DFT results

TaPd2Au [R-3m, No. 166] was studied in DFT-r2SCAN, where its volume equals 16 Å³/atom.

Within DFT-PBEsol, Mg2CdSnSe4 [Pmmm] is found to have a volume of 23 Å³/atom.

Within DFT-r2SCAN, HfZrMo4O16 [C2, No. 5] ((001) plane strained biaxially by +0.5%) is found to have a volume of 13 Å³/atom.

Within MACE-MPA-0+D3(BJ) (machine-learned potential), BaHfSb2O8 [C2/m] (-1.5% biaxial strain in the (001) plane) is found to have a volume of 17 Å³/atom.

Experiment gives C10H24N2NiO6 (C2) at ambient pressure a volume of 8.98 Å³/atom (293 K, diffraction). C10H24N2NiO6 [C2, No. 5] (pressure: 3 GPa) was studied in r2SCAN+rVV10, where its volume equals 7 Å³/atom.

Ge3Te4 [R-3m] (at 2 GPa) was studied in rev-vdW-DF2, where its volume equals 26 Å³/atom.

MnFe8Pt3Pd4 [P4mm, No. 99] was studied in DFT-HSE06, where its volume equals 14 Å³/atom.

La2NBi [P4/nmm, No. 129] was studied in DFT-r2SCAN, where its volume equals 28 Å³/atom.

Within BEEF-vdW, Ca3Mg6Sb2PAs3 [P31m, No. 157] is found to have a volume of 25 Å³/atom.

W4Mn3 [R-3m, No. 166] was studied in SevenNet-0 (machine-learned potential), where its volume equals 15 Å³/atom.

Within HISS, K2Li2HfSe4 [C2/m] is found to have a volume of 24 Å³/atom.

Within DFT-HSE06, Y4PtGa3 [Imm2] is found to have a volume of 24 Å³/atom.

Li4Ag3 [I4/mmm, No. 139] was studied in PET-OMAD-S (machine-learned potential), where its volume equals 15 Å³/atom.

Li5MnPt6 [Immm] was studied in DFT-HSE06 (remark: not the ground state), where its volume equals 14 Å³/atom.

In experiments on CO2 (Pa-3), the volume is 14.82 Å³/atom (150 K, diffraction). CO2 [Pbcn, No. 60] was studied in HSE06+D3, where its volume equals 15 Å³/atom.

Within DFT-PBEsol, KReBr6 [R-3] is found to have a volume of 32 Å³/atom.